DFT results

Q: What does DFT (PBEsol) give for Ga2AsSb in #8 (uniaxial strain ∥ [100]: -3%)?
A: The volume is 25.0 Å³ per atom.

Task: estimate the r2SCAN+rVV10+SOC result for Sb4Te4I3Cl in Cm.
Answer: theoretical smallest direct gap 0.542 eV

Task: estimate the evGW@r2SCAN result for In2TeSe in #160.
Answer: theoretical smallest direct gap 0.994 eV

Q: What does DFT (PBEsol) give for TiNi2 in Cmcm (+2% uniaxial strain along [010])?
A: The energy relative to the unstrained cell is 2.369 meV/atom and the uniaxial stress, positive in tension is 3.308 GPa.

Q: What does SevenNet-0 (machine-learned potential) give for C49 TiSi2 in #63 (+2% (100) biaxial strain, out-of-plane dimension fixed) (remark: without LO-TO splitting)?
A: The highest zone-center phonon is 325 cm⁻¹.

Q: What does DFT (PBEsol) give for Zn5MgS2Se2Te2 in #5?
A: The hole mass (harmonic mean over directions) is 0.270 m_e, the shear modulus (Hill average) is 25.28 GPa, the Young's modulus (Hill average) is 66.44 GPa, the highest zone-centre vibration of the computed cell is 327.7 cm⁻¹, the energy of mixing from Mg3SSeTe and Zn3SSeTe in the Imm2 structure is -7.573 meV/atom and the Poisson's ratio (Hill average) is 0.314.

Q: What does r2SCAN meta-GGA give for zinc-blende ZnSe in #216 (+1.12% [110]/[001] shear strain)?
A: The mean distance to the nearest neighbour is 2.449 Å, the shortest distance from Zn to its first shell of neighbours is 2.449 Å and the longest distance from Zn to its first shell of neighbours is 2.457 Å.

Task: estimate the AK13 result for AlGa3InP5 in #160.
Answer: electron effective mass 0.23 electron masses

Task: estimate the MACE-MPA-0 (machine-learned potential) result for V3HfCN2 in #44.
Answer: lowest optical phonon at the zone centre (negative if imaginary) 83.82 cm⁻¹

Q: What does r2SCAN+SOC give for Ti3Sn in Pm-3m (+1.6% biaxial strain in the (001) plane)?
A: The density of states within about 0.2 eV of the Fermi level is 1.257 states/eV per atom, the mean Fermi velocity is 2.050 10⁵ m/s, the energy relative to the unstrained cell is 2.091 meV/atom and the mean in-plane stress, positive in tension is 1.042 GPa.

Task: estimate the r2SCAN meta-GGA result for HfTi6SiC4 in #187 (lattice fixed to that of Ti6AlSiC4).
Answer: phonon-limited resistivity at 300 K 33.6 μΩ cm

Experiment gives SrClI (phase not stated) a density of 4.1 g/cm³ (Eu2+-doped).
Task: estimate the rVV10 result for SrClI in #12.
Answer: density 3.805 g/cm³, mean distance to the nearest neighbour 3.045 Å and mean distance from Cl to its 3 nearest neighbours 2.895 Å

Q: What does DFT-LDA give for Pb2SiGe3 in #8 (at a pressure of 6 GPa)?
A: The volume is 23.8 Å³ per atom.

Task: estimate the SevenNet-0 (machine-learned potential) result for CuAuK2Se2 in #12.
Answer: volume 32.7 Å³ per atom

Task: estimate the DFT (PBEsol) result for Zr2MoAu in Fm-3m (+3% biaxial strain in the (001) plane).
Answer: volume 19.0 Å³ per atom

Q: What does MACE-MPA-0 (machine-learned potential) give for GaZnRh4Sc2 in #123?
A: The lowest optical phonon at the zone centre (negative if imaginary) is 113.3 cm⁻¹.

When AuTi (Pmma) is measured, the ordered moment is 0.15 μB (orthorhombic Pmma, for Ti, neutron diffraction).
Q: What does LAK give for B19 AuTi in #51?
A: The density of states within about 0.2 eV of the Fermi level is 0.708 states/eV per atom, the mean Fermi velocity is 3.810 10⁵ m/s, the spin polarisation near the Fermi level is 3.25 % and the largest spin moment on one atom is 0.962 μB.

Task: estimate the DFT (PBEsol) result for Au2Y3Ge in #123.
Answer: volume 22.2 Å³ per atom

Q: What does DFT (PBEsol) give for TiNbC in #59?
A: The theoretical band gap is 0.00 eV.

Q: What does SCAN give for AlB2-type ZrB2 in #191?
A: The density of states within about 0.2 eV of the Fermi level is 0.098 states/eV per atom.

Task: estimate the r2SCAN meta-GGA result for ZnLaSi in #187 (+3% (0001) biaxial strain, out-of-plane dimension fixed) (remark: without LO-TO splitting).
Answer: highest zone-center phonon 276 cm⁻¹

Q: What does r2SCAN meta-GGA give for Pd8Zr in #139?
A: The density is 11.28 g/cm³, the mean distance to the nearest neighbour is 2.786 Å, the lattice constant a is 8.371 Å, the lattice constant c is 3.959 Å and the mean distance from Pd to its 12 nearest neighbours is 2.794 Å.

Q: What does PET-OMat-S (machine-learned potential) give for AlGa3 in #221?
A: The formation energy is 0.04 eV per atom.

Q: What does HSE06 hybrid DFT give for SrIn2O4 in Fd-3m (remark: doubtful: it includes the strain energy of another functional's geometry)?
A: The formation energy is -1.98 eV per atom.

Q: What does DFT (PBEsol) give for TiBaN2 in #129 (remark: doubtful)?
A: The static dielectric constant is 37.9.

Task: estimate the AM05 result for PdNbGe in #189.
Answer: volume 15.6 Å³ per atom

Task: estimate the HSE06 hybrid DFT result for Ta3Ti3N4 in P4mm (remark: doubtful: it includes the strain energy of another functional's geometry).
Answer: formation energy -1.16 eV per atom

Task: estimate the DFT-LDA result for Cs3As2Cl9 in #164.
Answer: volume 26.2 Å³ per atom

Task: estimate the HSE06 hybrid DFT result for Co2RhTi3 in #123.
Answer: density of states within about 0.2 eV of the Fermi level 0.462 states/eV per atom, spin polarisation near the Fermi level 53.83 % and largest spin moment on one atom 1.817 μB

Q: What does HSE06 hybrid DFT give for Ag2ZnPbSe4 in I-4?
A: The electron effective mass is 0.05 electron masses.

Q: What does PET-MAD-S 1.6 (machine-learned potential) give for MoBaN2 in #129 (lattice fixed to that of BaSnN2) (remark: without LO-TO splitting)?
A: The highest zone-center phonon is 816 cm⁻¹.

Task: estimate the SevenNet-l3i5 (machine-learned potential) result for L12 Ni3Cr (uniaxial strain ∥ [001]: -1%).
Answer: volume 11.1 Å³ per atom